## hexagonal Hf3Sn2B3(10-10) surface [P-6m2, #187], slab: large
DFT-r2SCAN results
r²SCAN adsorption energy of H: -0.91 eV

## BaH2 [Fm-3m]
a search for surface states (r2SCAN) results
calculated surface electronic gap from a semilocal exchange-correlation functional: 1.67 eV

## orthorhombic Mn4Co4Rh4SnSb3 [Cmmm, #65], V_Co[0] defect
DFT-r2SCAN results
change in net spin moment caused by a single vacancy: -2.88 Bohr magnetons

## orthorhombic Mg2CoNiIr2 [Cmcm, #63]
DFT-r2SCAN results
highest magnetic moment on any atom: 1.93 Bohr magnetons
magnetic polarization J: 0.00 T
abs((N_↑ − N_↓)/(N_↑ + N_↓)) at EF: 0.00 %
min(E_non-FM) − EFM: -34 meV per magnetic atom

## monoclinic Pt2GeSi [P21/m, #11]
DFT-PBEsol results
elastic shear modulus: 68 GPa
Young's modulus E: 180 GPa

## trigonal Ba2Pt [P-3m1, #164]
DFT-r2SCAN results
calculated Eg: 0.0 eV

## orthorhombic CoSO4 [Cmcm, #63]
r2SCAN+U results
formation energy from the elements: -1.6 eV/atom
measured: formation enthalpy -888 kJ/mol (powder, 298.15 K, calorimetry)

## monoclinic CuNi40IrTe32 [Pm, #6]
DFT-r2SCAN results
formation energy from the elements: -0.2 eV/atom

## hexagonal LuYO3 [P63cm, #185]
DFT-r2SCAN results
magnetic moment: 0.0 μ_B/atom

## Ba4TcO6 [P4/mmm]
DFT-r2SCAN results
formation energy from the elements: -2.6 eV/atom

## tetragonal CaPdAs(112) surface [I41md, #109]
RPBE results
remark: on the Pd side of (112), next to Pd
RPBE activation energy for H2 dissociation from the gas phase: 0.18 eV
ETS for H2 dissociation in RPBE: 0.18 eV
final-state energy EFS for H2 dissociation (adjacent fragments, RPBE): -0.04 eV

## LaMn2Ni3 [Cmmm], (010) surface
RPBE results
energy of nitrogen adsorption with the revised Perdew–Burke–Ernzerhof (RPBE) functional: -0.82 eV

## hexagonal Na3As [P63/mmc, #194], temperature: 300, carriers: electrons, doping: 19
phonons at Γ and the response to a field (r2SCAN+rVV10) results
relative permittivity εr (static, AMSET input): 12.7
effective phonon energy for polar optical scattering: 22 meV

## monoclinic LiIrSi2O6 [C2/c, #15]
DFT-r2SCAN results
magnetic moment: 0.0 μ_B/atom

## stannite Ag2CdGeSe4
HSEsol results
volume: 26 Å^3/atom

## Sc4NiAu3Pb4 [P63mc]
DFT-r2SCAN results
formation energy from the elements: -0.5 eV/atom